Computed values

Crystal, Symmetry, Case, Method, Formation energy [eV/atom], expt.
Ca3AlSb3, "Pnma, #62", -, HSE, -0.97, -
YMn2Ge2, "I4/mmm, #139", -, r²SCAN, -0.59, -
CaSc2O4, "Pnma, #62", -, r2SCAN+rVV10, -3.77, -
ErAgSb2, "P4/nmm, #129", -, r2SCAN+rVV10, -0.68, -
AlSiCN, Pmc21, -, r2SCAN+rVV10, -0.80, -
beta-Y5Mg24, -, -, r²SCAN, -0.06, formation enthalpy -176.9 kJ/mol (calorimetry)
MgCdSe2, "Pna21, #33", -, r2SCAN+rVV10, -1.09, -
alpha-GeTe, R3m, -, vdW-DF3-opt2, -0.10, formation enthalpy -33.5 kJ/mol
Ca4LaBi3O, "P-31m, #162", -, r²SCAN, -1.48, -
Ti10WMoC6, Cm, no spin, r²SCAN, -0.68, -
Ca5Pb2MgBr16, "Cm, #8", -, HSEsol, -1.84, -
HoHfGe, "P4/nmm, #129", -, r²SCAN, -0.75, -
LiBaN, Pnma, -, r²SCAN, -0.52, -
Nb3B2, P4/mbm, -, r²SCAN, -0.71, -
Sc16RhAl47, "I4/mmm, #139", -, r²SCAN, -0.50, -
Cu6Zn3Sn3Se4S8, "Cm, #8", -, r²SCAN, -0.54, -